First-principles data

## hexagonal CdS
HSE06+D3 results
computed band gap: 2.3 eV
experimental value: band gap = 2.42 eV